DFT results

Formula, Space group, Case, Method, Mean atomic volume [Å³ per atom], expt.
Ta2B, I4/mcm, ε_biax = +1.5% in the (001) plane, PET-OMAD-S (machine-learned potential), 13.6, unstrained Ta2B (I4/mcm): volume 13.56 Å³/atom (diffraction)
BaMoSe3, P63/mmc, -, MS1, 26.5, -